Computed values

Q: What does DFT-LDA give for a sheet of Ge4SeS3?
A: The E_vac − E_CBM is 3.5 eV.

Task: estimate the GGA-PBEsol result for Bi2Sb2SeTe5 [Cm, #8].
Answer: wavenumber of the lowest-lying optical phonon at the Brillouin zone centre (negative if imaginary) 35.13 1/cm

Q: What does PBE0@PBE give for a (110)-oriented zinc-blende SiGe surface (4.0 Å film, hydrogen-capped)?
A: The valence band maximum below the vacuum level is 5.8 eV.

Task: estimate the GGA-PBE result for a neutral silver vacancy (VAg) in chalcopyrite silver gallium sulfide [I-42d, #122] (32-atom cell).
Answer: mean radial displacement of the defect's first coordination shell (positive outward) -0.124 Å and maximum atomic displacement in the host lattice 0.136 Å

Task: estimate the PBE+D3(BJ) result for phosphorus on the oxygen site (P_{O}) (next to 3 W) in WVO4 [P-6m2, #187] (1 in 16).
Answer: average DOS within approximately ±0.4 eV of the Fermi level 0.356 states/eV per atom, DOS spin polarization near E_F -21.12 %, total spin moment per cell 2.191 μB and maximum local spin moment 0.407 μB

Q: What does revPBE give for Nb substituting for Ti in anatase TiO2 [I41/amd] (1 in 10) (remark: doubtful: it includes the strain energy of another functional's geometry)?
A: The substitution energy is 1.4 eV.

Task: estimate the PBE+D3 result for gallium on the tin site (GaSn) (site 1 of 3) in Sn3GeO8 [P2, #3] (1 in 6) (remark: doubtful: it includes the strain energy of another functional's geometry).
Answer: substitution energy 1.1 eV

Q: What does r2SCAN meta-GGA give for a (100)-oriented GdPd2P2 surface [I4/mmm, #139] (4.1 Å film)?
A: The maximum local spin moment is 7.037 μB.

Task: estimate the r2SCAN meta-GGA result for a (0001)-oriented quartz-type germanium dioxide surface (11.4 Å film).
Answer: calculated band gap E_g 4.0 eV
In the lab, bulk GeO2 (hexagonal, quartz type, P3121) shows a band gap of 6.6 eV.

Task: estimate the PBEsol+D3(BJ) result for In5GaAs6 [Cm, #8] (remark: doubtful: it includes the strain energy of another functional's geometry).
Answer: formation energy from the elements -0.1 eV/atom

Q: What does GGA-PBE give for a (001)-oriented pyrite-type palladium diselenide surface (12.4 Å film)?
A: The avg. NN distance r_NN is 2.478 Å, the vertical distance between the film's topmost and bottommost nuclei is 11.05 Å and the shortest interatomic distance is 2.409 Å.

Q: What does r2SCAN+D3(BJ) give for the (100) surface of IrO2 [P42/mnm] (4.5 Å film)?
A: The workfunction is 6.0 eV.

Q: What does r2SCAN meta-GGA give for a (010)-oriented MgZn2Se3 surface [Imm2, #44] (12.2 Å film)?
A: The avg. NN distance r_NN is 2.436 Å, the vertical distance between the film's topmost and bottommost nuclei is 10.60 Å and the shortest interatomic distance is 2.390 Å.

Q: What does rev-vdW-DF2 give for orthorhombic germanium selenide?
A: The a-axis length is 10.98 Å, the b-axis length is 3.884 Å, the cell parameter along the c axis is 4.390 Å, the density is 5.381 g/cm3, the avg. NN distance r_NN is 2.589 Å and the average interlayer distance d is 5.488 Å.
As measured, it has a = 10.842, b = 3.839, c = 4.395 Å (295 K, powder XRD, on the paper's own axes) and a density of 5.52 g/cm³ (orthorhombic).

Q: What does GW (G0W0@PBE) give for Al4Te2SeS [P3m1]?
A: The calculated band gap E_g is 1.6 eV.

Q: What does r2SCAN meta-GGA give for a (10-11)-oriented LiFe6Ge4 surface [R-3m, #166] (8.4 Å film) (remark: not the ground state)?
A: The net magnetization is 1.2 Bohr magnetons per atom.

Task: estimate the PET-OMAD-S (machine-learned potential) result for a neutral antimony vacancy (VSb) in La5Sb3 [P63/mcm, #193] (32-atom cell, Sb-rich).
Answer: ΔE_f 3.0 eV

Task: estimate the r2SCAN+rVV10 result for a neutral antimony-on-selenium antisite (SbSe) (next to 3 Ge) in GeSb2Se2Te2 [R3m, #160] (28-atom cell, from the pure elements) (remark: doubtful: it includes the strain energy of another functional's geometry).
Answer: ΔE_f 0.8 eV

Q: What does GGA-PBE give for orthorhombic tungsten ditelluride?
A: The average DOS within approximately ±0.4 eV of the Fermi level is 0.271 states/eV per atom.

Q: What does r2SCANh give for cubic antiperovskite Ca3SnO?
A: The calculated band gap E_g is 0.5 eV.

Q: What does r2SCAN meta-GGA give for tantalum on the hafnium site (TaHf) in tetragonal hafnium oxide (under -2% of biaxial strain in the (001) plane, 1 in 8)?
A: The total spin moment per cell is 1 μB and the maximum local spin moment is 0.728 μB.

Task: estimate the r2SCAN meta-GGA result for As substituting for Te (next to 1 Cd and 3 Zn) in CdZnTe2 [P3m1] (5.56% As).
Answer: a-axis length 4.427 Å, cell parameter along the c axis 7.383 Å, avg. dopant–NN distance (4 neighbors) 2.475 Å and relative change in volume per atom -1.631 %

Q: What does MACE-MPA-0 (machine-learned potential) give for YAl3PN3 [Cm, #8]?
A: The average volume per atom is 14 A^3/atom.

Task: estimate the GGA-PBEsol result for a slab cut parallel to the (101) plane of titanium diantimonide (about 11 Å thick).
Answer: a-axis length 6.638 Å, b-axis length 8.754 Å, avg. NN distance r_NN 2.791 Å and height difference Δz between the highest and lowest atoms 9.401 Å

Task: estimate the vdW-DF-cx result for a (010)-oriented TiTaSi2 surface [P-6m2, #187] (4.4 Å film) (remark: doubtful: it includes the strain energy of another functional's geometry).
Answer: specific surface energy 2.3 J/m2

Task: estimate the SCAN result for NaZnH3 [Pm-3m, #221].
Answer: average volume per atom 9 A^3/atom

Task: estimate the GGA-PBE result for N substituting for O (site 4 of 4) in BaSrTi2O6 [Cm] (8.33% N).
Answer: total spin moment per cell 1.001 μB

Task: estimate the GGA-PBE result for the (110) surface of Pd [Fm-3m] (12.5 Å film).
Answer: specific surface energy 1.6 J/m2
In the lab, Pd (fcc, Fm-3m) shows a mean surface energy of 2.1 J/m².

Q: What does WC give for the (110) surface of zinc-blende FeN [F-43m] (7.5 Å film)?
A: The average DOS within approximately ±0.2 eV of the Fermi level is 0.559 states/eV per atom.

Q: What does GGA-PBE give for the (100) surface of MnP-type NiSi [Pnma] (7.8 Å film)?
A: The specific surface energy is 2.1 J/m2.

Task: estimate the HSE06@PBE result for a (11-20)-oriented ferroelectric lithium niobate surface (5.2 Å film).
Answer: valence band maximum below the vacuum level 7.5 eV

Task: estimate the PET-OMat-S (machine-learned potential) result for indium on the tin site (InSn) (next to 1 Si and 3 Sn) in Sn2GeSi [R3m, #160] (1 in 14).
Answer: substitution energy 0.2 eV